DFT results

Q: What does r2SCAN meta-GGA give for Sr4Pd2Ag5 [P2/m]?
A: The absorption cross section per particle volume (C_abs/V) for a small sphere immersed in water, 400 to 700 nm is 30 μm²/μm³ and the absorption cross section per particle volume (C_abs/V) for a small sphere immersed in water, 700 to 1350 nm is 9.6 μm²/μm³.

Q: What does r2SCAN meta-GGA give for V6PdAs [Pm-3]?
A: The smallest vanadium–vanadium separation d_min is 2.36 Å, the dNN(V–As) is 2.65 Å and the dNN(V–Pd) is 2.66 Å.

Task: estimate the r2SCAN meta-GGA result for CaAl2Si2 [P63/mmc].
Answer: density of states at the Fermi level 0.15 per eV per atom

Task: estimate the r2SCAN shifted to the HSE06 gap result for Sc3O3N [P21/m].
Answer: RI (λ = 589 nm, ⊥ ab plane) 2.25, refractive index along the a axis at 589 nm 2.39 and nb(589 nm) 2.39

Q: What does r2SCAN meta-GGA give for Ag2Au8Si [Imm2]?
A: The ε2^inter(0.5 eV) is 132, the ε2^inter(0.75 eV) is 90, the ε2^inter(1 eV) is 59, the ε2^inter(1.25 eV) is 38, the ε2^inter(1.5 eV) is 25 and the ε2^inter(2 eV) is 11.

Task: estimate the r2SCAN meta-GGA result for ZrTi3As2 [I4mm].
Answer: zirconium 4d density of states at the Fermi energy per eV per zirconium atom 0.39, titanium 3d density of states at the Fermi energy per eV per titanium atom 0.81, arsenic 4s density of states at the Fermi energy per eV per arsenic atom 0.004 and arsenic 4p density of states at the Fermi energy per eV per arsenic atom 0.048

Task: estimate the r2SCAN meta-GGA result for Sr2PtO4 [Pbam].
Answer: elastic modulus c11 164 GPa, elastic modulus c12 97.5 GPa, elastic modulus c13 48.1 GPa, elastic modulus c22 158 GPa, elastic modulus c23 71.7 GPa and elastic modulus c33 255 GPa

Task: estimate the r2SCAN+U result for LaNi2O4 [C2/c].
Answer: La 5d orbital occupancy per atom 1.1, occupied La 5d band centre relative to the VBM -3.33 eV, La 4f orbital occupancy per atom 0.2, occupied La 4f band centre relative to the VBM -2.33 eV, Ni 3d orbital occupancy per atom 8.1 and occupied Ni 3d band centre relative to the VBM -3.61 eV

Q: What does r2SCAN meta-GGA give for Lu2Co2Pb [Cmmm]?
A: The Lu 5d orbital occupancy per atom is 2.2, the occupied Lu 5d band centre relative to EF is -2.40 eV, the Lu 4f orbital occupancy per atom is 14, the occupied Lu 4f band centre relative to EF is -4.94 eV, the Co 3d orbital occupancy per atom is 7.8 and the occupied Co 3d band centre relative to EF is -2.39 eV.

Task: estimate the r2SCAN+rVV10 result for RbRuCl6 [R-3m].
Answer: effective hole mass parallel to the ab plane 1.4 m0 and mh* along c 4.4 m0

Q: What does r2SCAN meta-GGA give for CrAlGe [Fdd2]?
A: The shear modulus μ is 68.6 GPa, the elastic modulus is 163 GPa, the lateral contraction ratio ν is 0.18, the density ρ is 5.70 g/cc, the modulus of hydrostatic compression is 84.7 GPa and the universal anisotropy is 0.27.

Q: What does HSE06 hybrid DFT give for Co2Fe3Nb(PO4)6 [R3]?
A: The theoretical bandgap is 3.71 eV.

Q: What does r2SCAN meta-GGA give for SrCa2GaO [P4/mmm]?
A: The ε2^inter(0.5 eV) is 7.2, the ε2^inter(0.75 eV) is 3.9, the ε2^inter(1 eV) is 5.0, the ε2^inter(1.25 eV) is 4.4, the ε2^inter(1.5 eV) is 4.7 and the ε2^inter(2 eV) is 8.3.

Task: estimate the r2SCAN meta-GGA result for LaAl2 (lanthanum dialuminide) [P63/mmc].
Answer: ε2^inter(3 eV) 16 and ε2^inter(5 eV) 8.5

Q: What does r2SCAN meta-GGA give for Cs(NH3)NH2 [Pnma]?
A: The electron effective mass along the b axis is 0.41 m0, the effective mass of electrons along the crystallographic a axis is 0.42 m0 and the electron effective mass me* along the c direction is 0.49 m0.

Q: What does r2SCAN meta-GGA give for Hf3Cu2Zn3 [P-62m]?
A: The avg. Bader charge (Hf) is 1.50 e, the avg. Bader charge (Cu) is -1.27 e and the avg. Bader charge (Zn) is -0.65 e.

Task: estimate the GW (G0W0@r2SCAN) result for Mg3ZnSe4 [P-43m].
Answer: theoretical minimum direct band gap 4.04 eV, quasiparticle residue at the top of the valence band 0.79, quasiparticle residue at the bottom of the conduction band 0.82, theoretical fundamental gap including spin–orbit effects 3.92 eV and theoretical SOC-corrected minimum direct gap 3.92 eV

Q: What does r2SCAN+rVV10 give for AgBiSbS4 [Imma]?
A: The Re εr at 633 nm wavelength is 12 and the ε2 at 633 nm is 2.8.

Q: What does r2SCAN+rVV10 give for InOBr (indium oxide bromide) [Pmmn]?
A: The elastic modulus c44 is 9.8 GPa, the elastic modulus c55 is 13.9 GPa and the elastic modulus c66 is 44.5 GPa.

Task: estimate the r2SCAN meta-GGA result for CaNi3 [R-3m].
Answer: unscreened plasma frequency 3.13 eV, rms electron group velocity at EF 2.79 ×10⁵ m/s, ρλ 15.8 ×10⁻¹⁶ Ω m², minimum unscreened plasma frequency 2.71 eV, highest plasma frequency ωp in any direction 3.32 eV and ρλ product along the best axis 14.4 ×10⁻¹⁶ Ω m²

Task: estimate the r2SCAN meta-GGA result for KTmS2 [R-3m].
Answer: density-of-states mass of conduction electrons 1.4 m0, effective density of states at the conduction band edge at 300 K 4.2e+19 per cm³, E_CB2 − E_CB1 2.61 eV, hole effective mass 0.85 m0, valence-band density-of-states effective mass 1.7 m0 and effective density of states in the valence band at 300 K 5.7e+19 per cm³

Q: What does r2SCAN meta-GGA give for Zr6AlSn [P4/mmm]?
A: The Re εr at 633 nm wavelength is -1.1 and the ε2 at 633 nm is 20.

Task: estimate the HSE06 hybrid DFT result for Pd3In2Bi2 [R-3m].
Answer: theoretical bandgap 0.00 eV

As measured, Fe (Im-3m) has a plasma energy of 4.09 eV (by Drude fit to optical constants).
Q: What does r2SCAN meta-GGA give for Fe (elemental iron) [Fd-3m]?
A: The unscreened plasma frequency is 5.21 eV, the rms electron group velocity at EF is 7.99 ×10⁵ m/s, the ρλ is 15.8 ×10⁻¹⁶ Ω m² and the spin polarisation of the current is 78 %.

Q: What does r2SCAN meta-GGA give for MgZr2Rh3 [P4/mmm]?
A: The ε2^inter(0.5 eV) is 65, the ε2^inter(0.75 eV) is 41, the ε2^inter(1 eV) is 34, the ε2^inter(1.25 eV) is 26, the ε2^inter(1.5 eV) is 19 and the ε2^inter(2 eV) is 14.

Q: What does r2SCAN+rVV10 give for InBi2 [I4/mmm]?
A: The absorption cross section per particle volume (C_abs/V) for a small sphere immersed in water, 400 to 700 nm is 8.3 μm²/μm³ and the absorption cross section per particle volume (C_abs/V) for a small sphere immersed in water, 700 to 1350 nm is 3.0 μm²/μm³.

Q: What does HSE06 hybrid DFT give for Sr3Ga4O9 [P-1]?
A: The theoretical bandgap is 4.64 eV.

Q: What does r2SCAN+rVV10 give for C16H9MnO6 [P-1]?
A: The average atomic basin volume of manganese from Bader analysis is 9.0 Å^3, the average atomic basin volume of hydrogen from Bader analysis is 5.4 Å^3, the average atomic basin volume of carbon from Bader analysis is 10.0 Å^3 and the average atomic basin volume of oxygen from Bader analysis is 18.0 Å^3.

Task: estimate the r2SCAN+rVV10 result for Na5AgAs2 [P63/mmc].
Answer: dNN(Ag–As) 2.46 Å, dNN(Na–Ag) 2.92 Å and dNN(Na–As) 2.93 Å

Q: What does r2SCAN meta-GGA give for La2Rh4Bi3Sb [P-4m2]?
A: The Bi 6s orbital occupancy per atom is 1.6, the occupied Bi 6s band centre relative to EF is -11.63 eV, the Bi 6p orbital occupancy per atom is 3.2, the occupied Bi 6p band centre relative to EF is -3.58 eV, the Sb 5s orbital occupancy per atom is 1.5 and the occupied Sb 5s band centre relative to EF is -10.01 eV.

Q: What does r2SCAN meta-GGA give for IrP3O9 [Cc]?
A: The elastic modulus c44 is 44.9 GPa, the elastic modulus c55 is 52.5 GPa, the elastic modulus c66 is 54.6 GPa, the elastic modulus c15 is -17.0 GPa, the elastic modulus c25 is 16.1 GPa and the elastic modulus c35 is 4.2 GPa.

Task: estimate the r2SCAN meta-GGA result for NdPdP [P63/mmc] (remark: metallic, and in good metals electrons carry most of the heat).
Answer: electronic thermal conductivity from the Wiedemann–Franz law at 300 K 17 W m-1 K-1, Pugh's ratio B/G 2.26, compressional wave velocity 4.91 km s⁻¹, shear-wave speed cs 2.59 km s⁻¹, mean sound velocity vm 2.90 km s⁻¹, Debye temperature θD 316 K and minimum phonon thermal conductivity 0.76 W m-1 K-1